First-principles data

NiTiS2 [P-3m1]; r2SCAN; mean atomic volume: 14.3 Å³ per atom
lanthanum tungsten carbide LaWC2 [Pnma]; r2SCAN; mean atomic volume: 15.0 Å³ per atom
cesium lanthanum copper telluride CsLaCuTe3 [C2/m]; r2SCAN+rVV10; mean atomic volume: 35.0 Å³ per atom
Tl2Cu3O2(SO4)2 [P-1]; r2SCAN+rVV10; mean atomic volume: 15.3 Å³ per atom
potassium lanthanum magnesium arsenide KLaMg4As4 [C2/c]; r2SCAN; mean atomic volume: 25.0 Å³ per atom
Si3Br7 [P-1]; r2SCAN+D4; mean atomic volume: 30.9 Å³ per atom
KThCl3F2 [Pnma]; r2SCAN+rVV10; mean atomic volume: 21.5 Å³ per atom
spinel Co2GeO4; r2SCAN+U+rVV10; mean atomic volume: 10.3 Å³ per atom
K2Sr2Ir2O9 [P-3m1]; r2SCAN; mean atomic volume: 14.3 Å³ per atom
LuCo2Be2 [I4/mmm]; PBE; mean atomic volume: 12.6 Å³ per atom
Li2BeP4O12 [P-421c]; r2SCAN; mean atomic volume: 11.5 Å³ per atom
MnTcCl6 [P312]; r2SCAN+U; mean atomic volume: 26.1 Å³ per atom
lithium scandium antimonide Li3ScSb2 [P-3m1]; r2SCAN; mean atomic volume: 19.7 Å³ per atom
CsPbBiF6 [P-1]; r2SCAN; mean atomic volume: 19.2 Å³ per atom
titanium tantalum osmium silicide TiTa2Os3Si3 [Ima2]; PBE; mean atomic volume: 14.7 Å³ per atom
lithium molybdenum oxide Li2MoO4 [Cmcm]; PBE; mean atomic volume: 12.2 Å³ per atom [lab value: Li2MoO4 (R-3): volume 13.49 Å³/atom (150 K, diffraction)]
lithium magnesium tantalum oxide LiMgTaO4 [Cmcm]; r2SCAN; mean atomic volume: 11.5 Å³ per atom
ZnSn2Cl6 [R3]; r2SCAN+rVV10; mean atomic volume: 26.2 Å³ per atom
As2O3 [P21]; r2SCAN+D4; mean atomic volume: 17.3 Å³ per atom [lab value: As2O3 (P21/c): volume 16.25 Å³/atom (100 K, diffraction)]
Ca3Fe(SO4)4 [Pmm2]; r2SCAN; mean atomic volume: 12.2 Å³ per atom
calcium iron oxide Ca3Fe3O8 [P2/m]; r2SCAN+U; mean atomic volume: 11.5 Å³ per atom
MnReI2Cl4 [C2]; r2SCAN+U; mean atomic volume: 30.4 Å³ per atom
barium strontium copper oxide BaSrCu4O4 [I-4m2]; r2SCAN; mean atomic volume: 15.6 Å³ per atom
manganese vanadium oxide MnV2O5 [P1]; r2SCAN+U; mean atomic volume: 10.4 Å³ per atom
3R-YCuO2; PBE; mean atomic volume: 15.6 Å³ per atom
lead mercury chloride Pb2HgCl6 [Pmc21]; r2SCAN+rVV10; mean atomic volume: 24.0 Å³ per atom
ZrTe3I2O18 [P-3]; r2SCAN; mean atomic volume: 11.9 Å³ per atom
rubidium tin oxide Rb2SnO3 [Cmc21]; PBE; mean atomic volume: 20.1 Å³ per atom
titanium vanadium oxide Ti3VO8 [Cmmm]; r2SCAN; mean atomic volume: 10.2 Å³ per atom
Ca3Co7Ni2B6 [Cmmm]; r2SCAN; mean atomic volume: 10.7 Å³ per atom
Ta4Nb2Si2B [Amm2]; PBE; mean atomic volume: 15.6 Å³ per atom
intermetallic Co2Zn2GaAl3 [C2/m]; PBE; mean atomic volume: 15.3 Å³ per atom